[DFT-PBE] As1 Ga1 In1 P1 in C222, #21, neutral indium antisite on the gallium site (InGa), -2.4% biaxial strain in the (110) plane of the ordered structure, 32-atom supercell: average nearest-neighbor outward relaxation at the defect site = 0.130 Å, largest host-atom relaxation distance = 0.140 Å
[RPBE+D3] GaSb in I-4m2, (100) surface, 11.1 Å film: N(E) within ~0.2 eV of EF = 0.342 states/eV per atom
[DFT-PBEsol] Co1 Nb4 Si1 in P4/mcc, #124, (101) surface, 5.8 Å thick: theoretical band gap = 0.0 eV; vs experimental value: bulk Co1 Nb4 Si1 (P4/mcc): band gap 0 eV (a metal, no gap)
[vdW-DF2] Mo1 Re1 S2 Te2 in Imm2, #44, arsenic substitutional on sulfur (AsS) (next to 2 Mo and 1 Re), substitution level 1/8: N(E) within ~0.4 eV of EF = 0.465 states/eV per atom
[EAM (force field)] Fe1 Ni1 in Pmma, #51, (001) surface, 4.3 Å thick: surface energy per unit area = 1.6 J m-2
[DFT-PBE] zinc-blende CdSe in F-43m, (110) surface, 4.4 Å film: surface energy per unit area = 0.2 J m-2
[DFT-PBEsol] beta-Ti3Au in Pm-3n, neutral Au vacancy, 32-atom cell: N(E) within ~0.4 eV of EF = 1.179 states/eV per atom
[HSE06@PBE] Cd4 S1 Se5 Zn2 in P3m1, #156, neutral missing selenium atom (VSe) (site 3 of 5), 36-atom host supercell: theoretical widest band gap in the vicinity of the Fermi level = 1.741 eV, theoretical HOMO-LUMO energy gap ΔEHL = 1.741 eV
[DFT (LDA)] Al2 As1 In1 P2 in P3m1, #156, (112̄0) surface, 4.0 Å thick: VBM depth below vacuum = 5.8 eV
[r²SCAN+D3(BJ)] In4 S2 Se1 Te1 in Pm, #6, atomically thin sheet, 1-layer: electron effective mass m* = 0.23 m0
[DFT-r2SCAN] Ga1 In1 S3 in C2/m, #12, (001) surface, 14.0 Å thick (remark: doubtful: the gap is so narrow that the bands may be crossed or inverted): theoretical Eg^dir = 0.161 eV; vs experimental value: bulk Ga1 In1 S3 (P61): band gap 2.73 eV (imaging spectroscopic ellipsometry)
[PBE+D4] t-Se, neutral hydrogen interstitial (Hᵢ), 27-atom host supercell (remark: doubtful): net spin magnetization integrated over the cell = 0.333 μ_B, highest spin moment of any atom = 0.090 μ_B
[RPBE] SrCaBr4 in R-3m, (11-20) surface, 5.2 Å film (remark: doubtful: it includes the strain energy of another functional's geometry): surface energy per unit area = 0.0 J m-2
[DFT-PBE] TiV4Si3 in I4/mcm, (101) surface, 4.2 Å film: mean distance to the closest neighbouring atom = 2.428 Å, height difference between the highest and lowest nuclei in the film = 2.639 Å, shortest interatomic distance d_min = 2.353 Å
[SCAN] C3 Ge4 Si1 in P4̄3m, #215: cell volume per atom = 14 Å3/atom
[DFT-PBE] I1 In1 Te1, antimony substitutional on tellurium (SbTe) in a sheet, with 12.5% antimony (remark: doubtful): electron affinity χ = 5.5 eV
[DFT-r2SCAN] cotunnite-type CaH₂: cell volume per atom = 12 Å3/atom; vs experimental value: volume 11.98 Å³/atom (diffraction)
[PET-OMAD-S (machine-learned potential)] S1 Si1 Zr1 in P4/nmm, #129: formation energy = -1.4 eV per atom
[DFT-r2SCAN] B27 FeB, (001) surface, 4.0 Å thick: net magnetic moment μ = 1.1 Bohr magnetons per atom
[DFT-PBE] Si2CGe in Pmn21, B substituting for C, 25% B: N(E) within ~0.4 eV of EF = 0.089 states/eV per atom
[AM05] FeSi-type RuSi in P2₁3, #198, neutral silicon antisite on the ruthenium site (SiRu), Si-rich environment, 32 atoms per supercell (remark: doubtful: it includes the strain energy of another functional's geometry): ΔEf = 0.3 eV
[DFT-PBE] Ge1 Si1 Zr2 in Pmmm, #47: cell volume per atom = 19 Å3/atom
[DFT (LDA)] NbW2MoS8 in Pmm2, neutral W vacancy (site 2 of 2), 24-atom cell, from the pure elements (remark: doubtful: it includes the strain energy of another functional's geometry): ΔEf = 6.7 eV
[r²SCAN+D3(BJ)-ATM+SOC] C4 Nb2 Ta1 Ti1 in P2/m, #10, neutral missing tantalum atom (VTa), supercell size: 32 atoms, reference: pure elements (remark: doubtful: it includes the strain energy of another functional's geometry): ΔEf = 5.6 eV